Computed values

## trigonal SbI3, free-standing 2D crystal, 2 layers
HSE06 results
computed min. direct gap: 2.750 eV
observed: bulk SbI3 (R-3): band gap 2.3 eV

## WSSe (P-3m1)
LDA (VWN) results
computed min. direct gap: 1.694 eV
observed: WSSe (alloy, P63/mmc): optical gap 1.77 eV (1 layer, micro-photoluminescence peak)

## wurtzite AlN(10-10) surface, 8.1 Å film
HSE06@PBE results
computed min. direct gap: 3.845 eV
observed: bulk AlN (P63mc): band gap 6.02 eV (298 K, direct)

## AlGa2As2Sb (Imm2)
HSEsol results
computed min. direct gap: 1.186 eV